Computed values

Calculations on γ-copper(I) bromide with BLYP (remark: without LO-TO splitting) yield a highest optical phonon frequency at Γ of 106 cm⁻¹. Experimentally, it has a highest zone-centre phonon of 135 cm⁻¹ (77 K, inelastic neutron scattering).
Calculations on CoV2RuO6 (R3) with r²SCAN (remark: doubtful) yield a volume of 9.9 Å³ per atom.